Computed values

When tetragonal Ge2LaMnPd (I-4m2, No. 119) is calculated with DFT-r2SCAN, the net spin moment is 0.81 Bohr magnetons per atom.

When a sheet of MnNiS4 (C2/m) (1 layer) is calculated with DFT-r2SCAN, the net spin moment is 0.50 Bohr magnetons per atom.

We ran DFT (LDA) on an isolated sheet of monoclinic S2Se2SnV (Pm, No. 6) (1 ML) and found that its net spin moment is 0.13 Bohr magnetons per atom.

We ran LDA+SOC on tetragonal AlCFeLa2 (P4/mmm, No. 123) and found that its net spin moment is 0.02 Bohr magnetons per atom.

When the (010) surface plane of monoclinic CoNaNi2O6 (C2/m, No. 12) (12.5 Å slab) is calculated with DFT-HSE06, the net spin moment is 0.13 Bohr magnetons per atom.

We ran DFT-r2SCAN on tetragonal AgAs2Ce (P4/nmm, No. 129) and found that its net spin moment is 0.10 Bohr magnetons per atom. Measurements on AgAs2Ce (orthorhombic ordered variant of HfCuSi2 type, Pbcm) find a saturation moment per atom of 0.3 μB (single crystal, in a saturating field, 2 K, isothermal magnetisation).

We ran DFT-r2SCAN on tetragonal Co3Fe (I4/mmm, No. 139) and found that its net spin moment is 2.04 Bohr magnetons per atom.

When the (110) surface plane of tetragonal Co2PdPt (P4/mmm, No. 123) (7.5 Å slab) is calculated with DFT-HSE06 (remark: doubtful: the cells may be in different spin or electronic states, so their differences needn't come from the stated change), the net spin moment is 1.34 Bohr magnetons per atom.

We ran TM on Mn5Ge3 (Im-3m) and found that its net spin moment is 0.63 Bohr magnetons per atom. When Mn5Ge3 (P63/mcm) is measured, the net moment is 1.62 μB/atom (on a bulk sample).

We ran DFT-r2SCAN on the (110) surface plane of cubic Al2FeRu (Fm-3m, No. 225) (4.1 Å slab) and found that its net spin moment is 0.87 Bohr magnetons per atom.

When the (001) surface plane of monoclinic NbO4V (P2/c, No. 13) (10.0 Å slab) is calculated with DFT-PBEsol, the net spin moment is 0.33 Bohr magnetons per atom.

When the (100) surface plane of tetragonal Co3FeSc4 (I4/mmm, No. 139) (6.5 Å slab) is calculated with DFT-HSE06, the net spin moment is 0.38 Bohr magnetons per atom.

We ran rev-vdW-DF2 on tolbachite (CuCl2) (C2/m) and found that its net spin moment is 0.31 Bohr magnetons per atom.

When the (100) surface of FeCoGa (I4mm) (7.1 Å film) is calculated with DFT-PBEsol, the net spin moment is 1.29 Bohr magnetons per atom.

When an isolated sheet of monoclinic Hf3S2Se6V (Cm, No. 8) (1 ML) is calculated with r2SCAN+D3(BJ)-ATM, the net spin moment is 0.09 Bohr magnetons per atom.

When the (010) surface of Pt3Ni4 (Immm) (8.9 Å film) is calculated with BEEF-vdW, the net spin moment is 0.59 Bohr magnetons per atom.

We ran DFT-PBEsol on a (110) slab of GaMnNi3 (about 8 Å thick, orientation given in the ordered crystal's axes, with palladium in place of the outermost nickel) and found that its net spin moment is 0.78 Bohr magnetons per atom.

We ran DFT-r2SCAN on a sheet of Mg2VI6 (P-31m) (1 layer) and found that its net spin moment is 0.33 Bohr magnetons per atom.

When the (110) surface plane of tetragonal Co4Pt5Zn (P4/mmm, No. 123) (3.8 Å slab) is calculated with DFT-r2SCAN, the net spin moment is 1.06 Bohr magnetons per atom.

We ran DFT-r2SCAN on a (101) slab of AgEuFSe (around 11 angstroms thick, outermost selenium swapped out for sulfur) and found that its net spin moment is 1.75 Bohr magnetons per atom.

When monoclinic NiPd5 (C2/m, No. 12) is calculated with AM05, the net spin moment is 0.43 Bohr magnetons per atom.

When tetragonal Mn4Te4Ti (I4/m, No. 87) is calculated with DFT-r2SCAN (remark: doubtful), the net spin moment is 1.40 Bohr magnetons per atom.

We ran DFT-PBEsol on the (010) surface plane of orthorhombic Co4IrRu (Amm2, No. 38) (6.5 Å slab) and found that its net spin moment is 1.25 Bohr magnetons per atom.

We ran HISS on monoclinic Ag2Cr2MnS6 (C2/m, No. 12) and found that its net spin moment is 0.82 Bohr magnetons per atom.